{"compound": "ZnPb2TeO6", "space_group": "No. 225", "method": "HSE06", "computed band gap [eV]": 3.0}
{"compound": "InTe", "space_group": "No. 194", "method": "HSE06", "computed band gap [eV]": 1.1, "experimental value": "InTe (P63/mmc): band gap 1.8 eV (film, 2 layers, scanning tunnelling spectroscopy)"}
{"compound": "AgBa2Li2AsTe2", "space_group": "No. 194", "method": "r²SCANh", "computed band gap [eV]": 1.4}
{"compound": "Ba24Rh(BO3)8P7", "space_group": "P-3m1", "method": "HSE06", "computed band gap [eV]": 2.1}
{"compound": "Mo6Ti9N14", "space_group": "No. 193", "method": "HSE06", "computed band gap [eV]": 0.0}
{"compound": "Bi8Ba8AtCl39", "space_group": "No. 3", "method": "HSEsol", "computed band gap [eV]": 2.9}
{"compound": "CuAgBaGeS4", "space_group": "No. 82", "method": "HSE06", "computed band gap [eV]": 1.9}
{"compound": "Cs2Te2", "space_group": "No. 65", "method": "r²SCAN+rVV10", "computed band gap [eV]": 0.6}